Computed values

## zircon gadolinium vanadate
r2SCAN results
atomic volume: 13.8 Å^3/atom
measured: volume = 13.63 Å³/atom (diffraction)

## SnV$_2$O$_5$ (No. 63)
r2SCAN+U+rVV10 results
ΔH$_f$: -2.27 eV atom⁻¹